Formula & Symmetry & Case & Theory & Remark & Result & observed \\
\hline
TcSn$_4$Ti$_{14}$HfO$_{40}$ & P$\bar{1}$, no. 2 & - & r²SCAN & - & formation energy -2.9 eV/atom & - \\
Zr$_5$Y$_3$CsN$_9$ & P3m1, no. 156 & - & r2SCAN+rVV10 & - & energy above competing phases 33 meV/atom; states at Fermi level 0.18 per eV per atom & - \\
BeZn$_4$HgTe$_6$ & C222, no. 21 & (301) facet & r2SCAN+rVV10 & - & surface energy 0.4 J/m2 & - \\
Tl$_2$SiO$_5$ & C2/c, no. 15 & - & DD-RSH-CAM with spin-orbit coupling & - & computed band gap 2.5 eV & - \\
MoNb$_5$Ag$_4$O$_{15}$F$_5$ & P1, no. 1 & - & r2SCAN+rVV10 & - & bulk modulus 78 GPa & - \\
NdCoAsO & P4/nmm & - & r²SCAN & - & elongation of the equilibrium shape 1; mean surface energy of the equilibrium shape 0.97 J/m²; formation energy of a 5 nm particle -1.770 eV per atom; share of the equilibrium shape on {001} 0.0 % & - \\
LuSBr & Pmmn, no. 59 & - & HSE & - & computed least direct gap 3.98 eV; density 4.89 g/cm³; energy above competing phases -22 meV/atom & density = 5.67 g/cm³ (FeOCl type, X-ray density) \\
MoHg$_{24}$Mg$_7$NSe$_{31}$ & R3m, no. 160 & - & r2SCAN+rVV10 & the magnetic order is undecided & largest atomic moment 0.73 μB; magnetisation 0.00 T; size of the spin polarisation at Fermi level 0.00 %; lead of parallel spins over the best other order -1 meV per magnetic atom & - \\
Zr$_3$TeO$_8$ & P2$_1$/c, no. 14 & - & r²SCAN & - & volume 12 Å³/atom & - \\
Ga$_2$Ni$_3$Si$_4$ & Immm, no. 71 & - & r²SCAN & - & volume 13 Å³/atom & - \\
MnP-type palladium monogermanide & Pnma, no. 62 & (011) facet & r²SCAN & - & surface energy 1.0 J/m2 & - \\
In$_3$OTe & Pm$\bar{3}$m, no. 221 & - & r2SCAN+rVV10 & - & net magnetic moment 0.0 μB/atom & - \\
InTe (indium(II) telluride) & R3m, no. 160 & - & the RPA on formation and cohesion (on r2SCAN's orbitals) & - & formation energy by the RPA -0.41 eV per atom; cohesive energy by the RPA 2.75 eV per atom & InTe (I4/mcm): formation enthalpy = -71.2 kJ/mol (298.15 K, direct synthesis in a calorimetric bomb) \\
perovskite calcium metastannate & - & (100) facet & r²SCAN & - & surface energy 1.5 J/m2 & - \\
La$_7$Ca$_{16}$Sb$_8$AsO$_{48}$ & P1, no. 1 & - & r2SCANh & - & net magnetic moment 0.0 μB/atom & - \\
ZrTiC2 & R-3m & - & the RPA on the rivals' mixture (on r2SCAN's orbitals) & - & energy above the rivals' mixture by the RPA 40 meV per atom & - \\
Na$_2$Ba$_4$C$_{12}$H$_7$ & P$\bar{6}$m2, no. 187 & - & r2SCAN+rVV10 & - & net magnetic moment 0.0 μB/atom & - \\
Zn2NiRe2TeO14 & P-31c & - & HSEsol & - & computed band gap with spin-orbit coupling 2.97 eV; density 5.95 g/cm³; energy above competing phases 77 meV/atom & - \\
BaCu2O2 & I41/amd & - & r2SCAN+rVV10 & - & shear modulus 23 GPa; Young's modulus 64 GPa & - \\
Hf$_6$Ba$_8$O$_{19}$ & P4/mmm, no. 123 & - & r²SCAN & - & bulk modulus 120 GPa & - \\
BiO$_2$ (dibismuth tetroxide) & C2/c, no. 15 & - & HSE & - & computed least direct gap 2.40 eV & optical gap = 2.0 eV (monoclinic, powder, UV-Vis diffuse reflectance) \\
V$_4$Co$_3$CaO$_{12}$ & P1, no. 1 & - & r2SCAN+U & - & shear modulus 102 GPa; Young's modulus 264 GPa & - \\
CaCu2Si2 & I4/mmm & - & r²SCAN & - & density 4.62 g/cm³; energy above competing phases -35 meV/atom; cohesive energy 4.27 eV/atom; states at Fermi level 0.29 per eV per atom & - \\
In$_4$S$_3$ & Pnnm, no. 58 & - & r2SCAN+rVV10 & - & net magnetic moment 0.0 μB/atom & - \\